First-principles data

At the r2SCAN level, AgInS2 in R-3m shows an electronic permittivity by r2SCAN of 9.45.

According to r2SCAN, the thallium calcium iodide TlCaI<sub>3</sub> in Pm-3m, cubic has an electronic permittivity by r2SCAN of 3.95.

According to r2SCAN, the lead lutetium silver fluoride PbLuAgF<sub>6</sub> in P-6, hexagonal has an electronic permittivity by r2SCAN of 3.10.

According to r2SCAN, the lithium strontium calcium hydride Li<sub>2</sub>SrCaH<sub>6</sub> in R32, rhombohedral has an electronic permittivity by r2SCAN of 4.41.

According to r2SCAN, O<sub>4</sub>Rb<sub>2</sub>Sr in I-42d, tetragonal has an electronic permittivity by r2SCAN of 2.66.

At the r2SCAN level, the potassium iridium sulfide KIrS<sub>2</sub> in R-3m, rhombohedral shows an electronic permittivity by r2SCAN of 7.84.

According to r2SCAN, the cesium bismuth bromide Cs<sub>3</sub>Bi<sub>2</sub>Br<sub>9</sub> in P-3m1, trigonal has an electronic permittivity by r2SCAN of 3.89.

According to r2SCAN, MgSO4 in Cmcm has an electronic permittivity by r2SCAN of 2.51.

At the r2SCAN level, SrPbHf2O6 in R3 shows an electronic permittivity by r2SCAN of 4.89.

At the r2SCAN level, the lithium strontium nitride Li<sub>11</sub>Sr<sub>2</sub>N<sub>5</sub> in Cmmm, orthorhombic shows an electronic permittivity by r2SCAN of 5.50.

At the r2SCAN level, Cs2KGaAs2 in Ibam shows an electronic permittivity by r2SCAN of 6.48.

According to r2SCAN, CdK<sub>2</sub>N<sub>12</sub> in C2, monoclinic has an electronic permittivity by r2SCAN of 2.72.

At the r2SCAN level, double perovskite MgO<sub>6</sub>Pb<sub>2</sub>Te in R-3, rhombohedral shows an electronic permittivity by r2SCAN of 5.07.

According to r2SCAN, the potassium barium hafnium oxide K<sub>2</sub>BaHfO<sub>4</sub> in P2/c, monoclinic has an electronic permittivity by r2SCAN of 3.38.

At the r2SCAN level, BO<sub>4</sub>P in Cc, monoclinic shows an electronic permittivity by r2SCAN of 2.46. Experimentally, BO4P (tetragonal I-4) has an electronic permittivity of 2.7 (single crystal, in the basal plane, 300 K, FTIR reflectivity).

According to r2SCAN, K2LiVO4 in C2/m has an electronic permittivity by r2SCAN of 2.78.

At the r2SCAN level, the strontium gallium phosphide Sr<sub>3</sub>Ga<sub>2</sub>P<sub>4</sub> in C2/c, monoclinic shows an electronic permittivity by r2SCAN of 8.20.

According to r2SCAN, CsCuThSe3 in Cmcm has an electronic permittivity by r2SCAN of 5.49.

At the r2SCAN level, BaO<sub>6</sub>PoTe in P-6c2, hexagonal shows an electronic permittivity by r2SCAN of 3.81.

At the r2SCAN level, Lu<sub>2</sub>O<sub>6</sub>Te in P2<sub>1</sub>2<sub>1</sub>2<sub>1</sub>, orthorhombic shows an electronic permittivity by r2SCAN of 3.83.

According to r2SCAN, CuLuOTe in P4/nmm, tetragonal has an electronic permittivity by r2SCAN of 8.28.

According to r2SCAN, PdCa$_2$I$_2$ in P$\bar{3}$m1, No. 164 has an electronic permittivity by r2SCAN of 7.36.

According to r2SCAN, the cesium gold oxide CsAuO<sub>2</sub> in I4<sub>1</sub>/amd, tetragonal has an electronic permittivity by r2SCAN of 3.13.

At the r2SCAN level, the sodium thallium lutetium fluoride NaTl<sub>2</sub>LuF<sub>6</sub> in Fm-3m, cubic shows an electronic permittivity by r2SCAN of 2.73.